{"compound": "Ga2NbTa2", "space_group": "P4/mbm", "method": "HSE06", "lowest optical-branch frequency at the BZ center (negative for an imaginary mode) [cm-1]": 74.61}
{"compound": "K4NiPdS4", "space_group": "C2/m", "method": "MACE-MPA-0 (machine-learned potential)", "lowest optical-branch frequency at the BZ center (negative for an imaginary mode) [cm-1]": 74.21}
{"compound": "Ag3Cu3Ga2", "space_group": "Pmmm", "method": "PET-OMat-S (machine-learned potential)", "lowest optical-branch frequency at the BZ center (negative for an imaginary mode) [cm-1]": 49.90}
{"compound": "Cd3S4Se4Zn5", "space_group": "P3m1", "method": "PBEsol", "lowest optical-branch frequency at the BZ center (negative for an imaginary mode) [cm-1]": 20.34}
{"compound": "CaInLaSn", "space_group": "Amm2", "method": "PBEsol", "lowest optical-branch frequency at the BZ center (negative for an imaginary mode) [cm-1]": 65.47}
{"compound": "TlRhS2", "space_group": "R3m", "method": "PET-OMAD-S (machine-learned potential)", "lowest optical-branch frequency at the BZ center (negative for an imaginary mode) [cm-1]": 42.07}
{"compound": "NiPdSb4", "space_group": "P4/mmm", "method": "SevenNet-l3i5 (machine-learned potential)", "lowest optical-branch frequency at the BZ center (negative for an imaginary mode) [cm-1]": -63.84}
{"compound": "Na3NbSe2Te2", "space_group": "Fmm2", "method": "PET-OMat-S (machine-learned potential)", "lowest optical-branch frequency at the BZ center (negative for an imaginary mode) [cm-1]": 46.10}
{"compound": "LaZn2In", "space_group": "Fm-3m", "method": "PET-OMat-S (machine-learned potential)", "lowest optical-branch frequency at the BZ center (negative for an imaginary mode) [cm-1]": 101.3}
{"compound": "LiCl", "space_group": "P63mc", "method": "LDA", "lowest optical-branch frequency at the BZ center (negative for an imaginary mode) [cm-1]": 70.17, "average ε∞": 2.632, "directionally averaged long-wavelength refractive index": 1.622, "signed birefringence (nε − nω)": 0.012, "experimental value": "LiCl (Fm-3m): electronic permittivity = 2.68; LiCl (rocksalt, Fm-3m): refractive index = 1.66 (single crystal)"}
{"compound": "trirutile zinc tantalate", "method": "PBEsol", "lowest optical-branch frequency at the BZ center (negative for an imaginary mode) [cm-1]": 39.75, "average ε∞": 5.694, "directionally averaged long-wavelength refractive index": 2.386, "signed birefringence (nε − nω)": 0.078}
{"compound": "Ag2MgSeSiTe3", "space_group": "Cm", "method": "PBEsol", "lowest optical-branch frequency at the BZ center (negative for an imaginary mode) [cm-1]": 31.03}
{"compound": "Fe2NiPb", "space_group": "P4/mmm", "method": "PBEsol", "lowest optical-branch frequency at the BZ center (negative for an imaginary mode) [cm-1]": 96.26}
{"compound": "N2RbV", "space_group": "Fd-3m", "method": "HSE06", "lowest optical-branch frequency at the BZ center (negative for an imaginary mode) [cm-1]": -48.81}
{"compound": "Nb2Sb4Si4TaW", "space_group": "I4mm", "method": "PET-OMat-S (machine-learned potential)", "lowest optical-branch frequency at the BZ center (negative for an imaginary mode) [cm-1]": 90.88}
{"compound": "GeLiLuNi", "space_group": "F-43m", "method": "r2SCAN", "lowest optical-branch frequency at the BZ center (negative for an imaginary mode) [cm-1]": 160.2}